r2SCAN meta-GGA predicts that Hf3Nb3Si2 (R-3) (2 + 2 superlattice) has a mass density of 10.08 g/cc, an average nearest-neighbor distance of 2.628 Å, a cell length a of 7.412 Å, a length of lattice vector c of 18.08 Å, an average distance d_avg from Nb to the 14 nearest atoms of 3.028 Å and an average distance d_avg from Hf to the 14 nearest atoms of 3.058 Å.
DFT (PBEsol) predicts that W₂Pt₂AlCu (P2₁/m) (2:2 superlattice) has a DOS within ~0.4 eV of EF of 0.535 states/eV per atom.
TASK predicts that CsRbAgCuTe2 (P3m1) (1 + 1 superlattice) has a directionally averaged hole effective mass (harmonic mean) of 0.233 mₑ.
HSE06+D3 predicts that a two-dimensional crystal of NbS₂H (2L, parallel orientation, S eclipsing S) has a calculated minimum direct band gap of 3.289 eV and a binding energy per unit area between the two layers of 0.233 J/m².
DFT (PBEsol) predicts that MnCoSi (P6₃/mmc) has a calculated band-gap energy of 0.0 eV.
DFT (PBEsol) predicts that ordered Fe₃Al₀.₅Ga₀.₅ (Pmmm) (3:3 superlattice) has a magnetization M of 1.5 μB per atom.
r²SCAN+D4 predicts that Cs₂AuCuTeSe (Cm) (1:1 superlattice) has a directionally averaged hole effective mass (harmonic mean) of 0.469 mₑ.
MACE-MPA-0 (machine-learned potential) predicts that HoGa₂ (Fd3̄m) has an atomic volume of 20 Å³ per atom. Measurements on HoGa2 (P6/mmm) find a volume of 20.51 Å³/atom (diffraction).
mBEEF predicts that Pd₃CuAgSb (Pmma) (2:2 superlattice) (remark: doubtful: it includes the strain energy of another functional's geometry) has a ΔHf of -0.3 eV atom⁻¹.
MS-B86bl predicts that NbCoSi (F4̄3m) has a CBM effective mass of 0.23 mₑ.
HSE06 hybrid DFT predicts that Au₃InBiSb (Cmmm) (1:1 superlattice) has a calculated band-gap energy of 0.0 eV.
r²SCAN+D3(BJ) predicts that ordered Hf₀.₅Zr₀.₅S₀.₅Se₁.₅ (Pm) has a directionally averaged hole effective mass (harmonic mean) of 0.355 mₑ and a median optical excitation energy of 3.638 eV.
DFT (PBEsol) predicts that ordered Sc₀.₅In₀.₅N (Pmm2) (3:3 superlattice) has a directionally averaged hole effective mass (harmonic mean) of 0.556 mₑ, a GH of 47.00 GPa, an E_VRH of 127.0 GPa, an isotropic Poisson ratio (VRH) of 0.351, a polycrystalline P-wave velocity of 6.237 km s⁻¹ and a polycrystalline transverse sound velocity of 2.991 km s⁻¹.
TM gives Rb₂HfF₄Br₂ (C2/m) (remark: doubtful: it includes the strain energy of another functional's geometry) a ΔHf of -3.0 eV atom⁻¹.
r²SCAN+rVV10 gives Cd₃Hg₃S₄Se₂ (P1) (1:1 superlattice) a CBM effective mass of 0.04 mₑ.
HSE12s gives MnAlB (C2/m) an atomic volume of 10 Å³ per atom.